DFT results

According to DFT-HSE06, In on the Zn site (In_Zn) (next to 4 Ag, 2 Al and 6 Zn) in Ag2Zn5Al (I4/mmm, tetragonal) (1 out of 20) has a density of states within about 0.4 eV of the Fermi level of 0.265 states/eV per atom.
According to HSE06+D3(BJ), a neutral Se-site vacancy (V_Se) (site 6 of 8) in Hf2ZrTiSe8 (P1, triclinic) (24-atom supercell) has a calculated widest gap near the Fermi level of 0.463 eV and a calculated gap between filled and empty levels of 0.250 eV.
At the WC level, the (11-20) BaAu6Ge surface (R-3m, rhombohedral) (10.2 Å thin film) shows a calculated band gap of 0.00 eV.
At the r2SCAN+rVV10 level, the (0 1 0) Ba2SrSn2Sb4 surface (C2/m, monoclinic) (10.7 Å thin film) shows an electron affinity of 3.19 eV.
At the PBE0-1/3 level, Sc on the Ba site (Sc_Ba) (6-fold site) in mazorite (Ba3P2O8) (Sc doping level: 16.7%) (remark: doubtful: the cells may differ in a second way, such as a distortion that only some of them made, so their differences needn't come from the stated change) shows a calculated widest gap near the Fermi level of 4.710 eV, a calculated gap between filled and empty levels of 3.829 eV and a largest spin moment on one atom of 0.706 μB.
At the r2SCAN+D3(BJ) level, F on the O site (F_O) (1-fold site) in vanadyl molybdate (P4/n, tetragonal) (F doping level: 10%) shows a net spin moment of the cell of 3 μB and a largest spin moment on one atom of 1.590 μB.
In experiments on CoFe0.5Al0.5 (Pm-3m), the ordered moment is 2.68 μB (film, 10 nm, for Fe, 300 K, XMCD sum rules). At the HSEsol level, L21 Co2FeAl shows a density of states within about 0.4 eV of the Fermi level of 0.384 states/eV per atom, a spin polarisation near the Fermi level of -31.75 % and a largest spin moment on one atom of 3.158 μB.
At the vdW-DF-cx level, Pt on the Ni site (Pt_Ni) in Co3Ni (P63/mmc, hexagonal) (1 out of 6) shows a density of states within about 0.4 eV of the Fermi level of 0.885 states/eV per atom, a spin polarisation near the Fermi level of -54.77 %, a net spin moment of the cell of 32.91 μB and a largest spin moment on one atom of 1.649 μB.
According to DFT-r2SCAN, Ag3SnSe4 (Fmm2, orthorhombic) has a volume of 27.2 Å³/atom.
According to DFT-PBEsol, a neutral Cu-on-Al antisite (next to 10 Al and 2 Cu) in CuAl7 (Fm-3m) (64-atom cell) has a density of states within about 0.4 eV of the Fermi level of 0.388 states/eV per atom.
At the PET-MAD-S 1.6 (machine-learned potential) level, Pb2SnSSe2 (Imm2, orthorhombic) shows a volume of 27.9 Å³/atom.
According to DFT-r2SCAN, the (10-10) VMoP2 surface (P-3m1, trigonal) (8.1 Å thin film) has a mean distance to the nearest neighbour of 2.343 Å, a distance between the film's outermost nuclei of 7.362 Å and a shortest distance between two atoms of 2.274 Å.
According to rev-vdW-DF2, a film with its surfaces parallel to the (001) planes of Ti5O2 (thickness of about 8 Å, with substitution of the outermost Ti by Zr) has a calculated band gap of 0.00 eV.
At the HSEsol level, silver tetracyanoborate (P-43m, cubic) shows a calculated widest gap near the Fermi level of 5.992 eV and a calculated gap between filled and empty levels of 5.992 eV.
At the DFT-r2SCAN level, Si on the As site (Si_As) in In3AsSSe2 (Pmn21, orthorhombic) (1 out of 4) shows a lattice constant a of 4.072 Å, a lattice constant b of 16.64 Å, a lattice constant c of 6.034 Å, a mean distance from the doped site to its 4 nearest neighbours of 2.557 Å and a change in volume per atom of -0.311 %.
When Cr3C2 (Pnma) is measured, the volume is 9.02 Å³/atom (diffraction). At the DFT-PBEsol level, trichromium dicarbide (Cmcm, orthorhombic) shows a volume of 8.7 Å³/atom.